CuLiS (P6₃/mmc); PBE; electron effective mass: 0.16 m_e
RbNaO8Br2 (R3m); PBE+D3(BJ); electron effective mass: 0.71 m_e
AlGaCu₂Se₄ (I4̄), +1.5% uniaxial strain along [100]; GLLB-SC; electron effective mass: 0.12 m_e
cubic TiSrO₃; PBE; electron effective mass: 0.56 m_e; vs expt.: electron mass 1.8 mₑ (roughly, a density-of-states mass, at light doping, below 9 K, from the electronic specific heat, on Nb-doped single crystals)
Sn₃GeO₈ (C2/m), -3% biaxial strain in the (001) plane; PBEsol; electron effective mass: 0.22 m_e
Au₃NaSe₂ (P3̄m1); revPBE; electron effective mass: 0.24 m_e
Ca2NF (P-3m1); PBEsol; electron effective mass: 0.36 m_e
SrTaSbO6 (F-43m), on the lattice of CaTaSbO6; PBE; electron effective mass: 0.36 m_e
GaP (R3̄m); PBE+D3(BJ); electron effective mass: 0.26 m_e; vs expt.: GaP (zincblende, F-43m): electron mass 0.35 m_e (X minimum)
LaYO3 (P3m1), -0.75% uniaxial strain along [0001]; PBEsol; electron effective mass: 0.98 m_e
ScKBr₄ (Cmmm), +4.5% shear strain between [001] and [100]; PBE (remark: doubtful); electron effective mass: 1.81 m_e
zincblende GaAs (F4̄3m); PW91; electron effective mass: 0.03 m_e; vs expt.: electron mass 0.07 m_e (band edge)
SnSi₄C₅ (R3m), +1.2% biaxial strain in the (11-20) plane; GFN1-xTB (tight binding) (remark: doubtful); electron effective mass: 0.67 m_e
NbTaAg₂O₆ (R3), +2.4% biaxial strain in the (0001) plane; TPSS (remark: doubtful); electron effective mass: 0.71 m_e
GaNaSe₂ (I4/mcm); PBE; electron effective mass: 0.35 m_e
MgCdGe2O6 (R3); PBE; electron effective mass: 0.25 m_e
Au₄PF (P4̄3m); PBE; electron effective mass: 0.19 m_e
Cd₅STe₄ (R3m); LDA (remark: doubtful: the gap is so narrow that the bands may be inverted); electron effective mass: 0.05 m_e
GeSi₃O₈ (C2/m), +2% biaxial strain in the (010) plane; r2SCAN; electron effective mass: 0.45 m_e
CrAsO₄ (Cmcm); r2SCAN (remark: not the ground state); electron effective mass: 0.66 m_e
Ge₃SiO₈ (P2/m); r2SCAN; electron effective mass: 0.31 m_e
In2AsAlN4 (Pm); LDA (remark: doubtful: the gap is so narrow that the bands may be inverted); electron effective mass: 0.34 m_e
Sc4InN5 (Immm); LDA; electron effective mass: 0.29 m_e
K₃PBr₆ (Fm3̄m); PBE; electron effective mass: 0.51 m_e
InSc₂YN₄ (R3̄m), +2% biaxial strain in the (10-10) plane, other dimensions held; PBEsol (remark: doubtful); electron effective mass: 0.38 m_e
Cu2CdTiTe4 (I-42m), -1% uniaxial strain along [110]; PBEsol (remark: doubtful: the gap is so narrow that the bands may be inverted); electron effective mass: 0.71 m_e
Sn₃TiS₈ (R3̄m), on the lattice of ZrSn3S8; PW91; electron effective mass: 0.60 m_e
Mg2BeZn3Te6 (P3m1); PBEsol; electron effective mass: 0.12 m_e
ZnMgO₂ (Ima2); vdW-DF-C09; electron effective mass: 0.25 m_e
Sn₄S₅Se₃ (Cm), -1.6% uniaxial strain along [100]; PBEsol; electron effective mass: 0.37 m_e
Pb2BiTaO6 (Amm2), +3.38% shear strain between [001] and [100]; r2SCAN; electron effective mass: 0.59 m_e
Ga3AlO6 (R3), +1.5% biaxial strain in the (0001) plane; LDA; electron effective mass: 0.24 m_e